First-principles data

S2Se2VZr [No. 12]
functional: rev-vdW-DF2
cell volume per atom: 21.3 A^3/atom

CaIrO3-type Al2O3 [Cmcm], at 1.5 GPa
functional: rigid-ion Morse (force field)
cell volume per atom: 8.1 A^3/atom
measured: Al2O3 (R-3c) at ambient pressure: volume = 8.53 Å³/atom (diffraction)

hexagonal perovskite cesium vanadium trichloride
functional: PET-OMat-S (machine-learned potential)
cell volume per atom: 29.8 A^3/atom
measured: volume = 26.79 Å³/atom (diffraction)

wurtzite zinc telluride [No. 186]
functional: CHGNet 0.3.0 (machine-learned potential)
cell volume per atom: 29.6 A^3/atom
measured: volume = 27.59 Å³/atom (diffraction)